Cl replacing O (Cl(O)) (2-fold site) in As2 Hf1 Mn1 O8 (I-4m2, #119) (sublattice concentration 1/24) was studied in r2SCAN+rVV10 (remark: not the ground state; doubtful), where its calculated max. energy gap near E_F equals 1.396 eV. Within r²SCAN, a neutral Al-on-Ga antisite (Al(Ga)) (site 1 of 2) in GaAl2P3 (gallium aluminum phosphide) (P3m1, #156) (periodic cell with 48 atoms) is found to have a calculated max. energy gap near E_F of 1.944 eV and a calculated energy separation between the highest filled and lowest empty states of 1.944 eV. The neutral Kr interstitial (Kr(i)) in Cs2 O6 Pd1 Te1 (P-3m1, #164) (periodic cell with 30 atoms) was studied in SOGGA11-X, where its calculated max. energy gap near E_F equals 5.726 eV and its calculated energy separation between the highest filled and lowest empty states equals 5.726 eV. A neutral Fe-on-Al antisite (Fe(Al)) (site 2 of 2) in LaFeAl2O6 (lanthanum iron aluminum oxide) (R3, #146) (periodic cell with 40 atoms) was studied in HSE (remark: not the ground state), where its calculated max. energy gap near E_F equals 3.346 eV, its calculated energy separation between the highest filled and lowest empty states equals 3.346 eV, its M_tot per cell equals 25 Bohr magnetons and its largest atomic spin magnetic moment equals 4.145 Bohr magnetons. Experiment gives undoped WO3 (P21/c) a band gap of 2.8 eV (approximate). Within TASK, Au replacing W (Au(W)) in WO3 (tungsten oxide) (P-421m, #113) (sublattice concentration 1/8) (remark: doubtful) is found to have a calculated max. energy gap near E_F of 0.492 eV. Zr2Sn3S10 (P-3m1) was studied in HSE06+D3(BJ), where its calculated max. energy gap near E_F equals 1.815 eV and its calculated energy separation between the highest filled and lowest empty states equals 1.815 eV. Within HSE, Pb replacing Ge (Pb(Ge)) in Ge1 Sb2 Te4 (R3m, #160) (sublattice concentration 1/4) is found to have a calculated max. energy gap near E_F of 0.347 eV and a calculated energy separation between the highest filled and lowest empty states of 0.347 eV. Experiment gives Ta2O5 (phase not stated) a band gap of 4.0 eV (n-type). Within DD-r2SCANH, Ta2O5 (Cmmm) is found to have a calculated max. energy gap near E_F of 4.085 eV and a calculated energy separation between the highest filled and lowest empty states of 4.085 eV. Within HSE, a neutral missing Bi atom (v(Bi)) in CuSnBiSe3 (copper tin bismuth selenide) (P21/m, #11) (periodic cell with 24 atoms) is found to have a calculated max. energy gap near E_F of 0.647 eV and a calculated energy separation between the highest filled and lowest empty states of 0.000 eV. A neutral O interstitial (O(i)) in O3 P1 Y3 (P-1, #2) (periodic cell with 28 atoms) was studied in r²SCAN, where its calculated max. energy gap near E_F equals 1.713 eV and its calculated energy separation between the highest filled and lowest empty states equals 1.713 eV. Co substituting for Ga in a sheet of InGaSTe (1 in 9) was studied in HSE (remark: doubtful: the k-mesh, or the interpolation on it, may be too coarse), where its calculated max. energy gap near E_F equals 0.528 eV. Measurements on BP (F-43m) find a band gap of 2.0 eV (300 K). Within TPSS, zinc-blende BP (F-43m) is found to have a calculated max. energy gap near E_F of 1.248 eV and a calculated energy separation between the highest filled and lowest empty states of 1.248 eV.